{"formula": "ScAgS2", "sg": "P3m1", "xc": "DFT (PBEsol)", "calculated band gap Eg [eV]": 1.3}
{"formula": "gamma-GaSe", "sg": "R3m", "case": "under uniaxial strain of +2.4% in the [1-100] direction, other dimensions fixed", "xc": "mBEEF", "calculated band gap Eg [eV]": 1.3, "measured": "unstrained GaSe (R3m): band gap 2.1 eV (Photoluminescence)"}
{"formula": "trigonal HfTi4S4Se6", "sg": "P3m1", "case": "-1.2% axial strain in the [1-100] direction", "xc": "r2SCAN+D3(BJ)", "remark": "without LO-TO splitting", "ω_max(Γ) [cm⁻¹]": 370}
{"formula": "tetragonal Ti2Rh2BiAs", "sg": "P-4m2", "xc": "PET-OMAD-S (machine-learned potential)", "remark": "without LO-TO splitting", "ω_max(Γ) [cm⁻¹]": 286}